Simulation summary

| formula | space group | case | method | remark | energy of formation [eV/atom] | experiment |
|---|---|---|---|---|---|---|
| epsilon-NTi2 | P4_2/mnm | - | MACE-MPA-0 (machine-learned potential) | - | -1.35 | formation enthalpy = -397.4 kJ/mol (handbook value quoted as experimental) |
| BaBiLa | Imm2 | - | DFT-PBE | - | -0.64 | - |
| AuCo2NiSn4 | P2/m | - | DFT-PBEsol | - | -0.18 | - |
| cubic SZn | - | - | DFT (LDA) | doubtful: it includes the strain energy of another functional's geometry | -0.89 | formation enthalpy = -205.98 kJ/mol (298 K, more stable of two crystalline forms) |
| InGa2Al2As5 | Cm | - | MACE-MPA-0 (machine-learned potential) | - | -0.37 | - |
| B2 AlNi | Pm-3m | - | DFT-PBE | doubtful: it includes the strain energy of another functional's geometry | -0.66 | formation enthalpy = -120 kJ/mol, or -0.61 eV/atom (B2) |
| C2Hf2N3Ti3 | Cm | - | DFT-PBE | doubtful: it includes the strain energy of another functional's geometry | -1.48 | - |
| CoOPdSe | R3m | - | DFT (LDA) | doubtful: it includes the strain energy of another functional's geometry | -0.40 | - |
| ordered WTe0.75S1.25 | - | 2D form | DFT-PBEsol | - | -0.57 | - |
| NaLaZr2O6 | I-42m | - | MACE-MPA-0 (machine-learned potential) | - | -3.27 | - |
| AgBr4Sb | P2/m | - | DFT (LDA) | doubtful: it includes the strain energy of another functional's geometry | -0.74 | - |
| Cd2PI | P3m1 | - | PET-MAD-S 1.6 (machine-learned potential) | - | -0.38 | - |
| MgCdZn2O4 | Pm | - | SevenNet-l3i5 (machine-learned potential) | - | -1.61 | - |
| ordered Sc0.6Al0.2In0.2N | Cm | - | TPSS | doubtful: it includes the strain energy of another functional's geometry | -1.34 | - |
| PSb | Aem2 | 2D form, 1-layer | PBE+D3(BJ) | - | 0.42 | - |
| Al2O6ScY | R3 | - | DFT-PBEsol | - | -3.24 | - |